1. NiSO₄ (No. 63): revPBE+D3 (remark: D3 may have made this false) local spin moment on Ni 1.60 μ_B [observed: ordered moment = 2.1 μB (orthorhombic, for Ni, 4.2 K)]
2. B1 ScN: PET-MAD (a learned potential that was trained on r²SCAN), at its own relaxed structure and not DFT's formation energy -2.2 eV/atom [observed: formation enthalpy = -68 kcal/mol (298 K)]
3. Ca₂Fe₂O₅ (No. 62): revPBE+D3 elastic tensor component C33 193 GPa, elastic tensor component C44 58.3 GPa, elastic tensor component C66 55.5 GPa
4. Mo2C (Pbcn): r2SCAN unit-cell parameter a 4.721 Å, b-axis length 6.053 Å, unit cell dimension c 5.211 Å [observed: a = 4.733, b = 6.029, c = 5.205 Å (orthorhombic beta phase, 300 K, Pbcn setting, powder XRD, on the paper's own axes)]
5. B2 RuAl (Pm-3m): revTPSS unit-cell parameter a 2.979 Å [observed: a = 2.992 Å (diffraction)]
6. goslarite (ZnSO₄·7H₂O): r²SCAN+D3 elastic tensor component C33 36.8 GPa, elastic tensor component C44 12.0 GPa, elastic tensor component C66 19.7 GPa
7. phenacite (Be₂SiO₄): AM05 unit-cell parameter a 12.520 Å, unit cell dimension c 8.270 Å [observed: a = 12.474, c = 8.251 Å (phenakite)]
8. BiCuOSe (No. 129): PBEsol volume per atom 17 Å^3/atom
9. Cr3Si-type V₃Ge: MS2 formation energy -0.4 eV/atom [observed: formation enthalpy = -141.2 kJ/mol (cubic, 298 K)]
10. A15 Ti3Ir (Pm-3n): HSE06+D3 formation energy -0.7 eV/atom
11. TaCl₃ (No. 12): r²SCAN+D3 formation energy -1.5 eV/atom [observed: TaCl3 (phase not stated): formation enthalpy = -130.5 kcal/mol (298 K)]
12. Ca4GdO(BO3)3 (Cm): RPBE unit-cell parameter a 8.237 Å, b-axis length 16.364 Å, unit cell dimension c 3.626 Å, ∠(a, c) 101.41 deg [observed: a = 8.105, b = 16.032, c = 3.56 Å (295 K, powder XRD, on the paper's own axes)]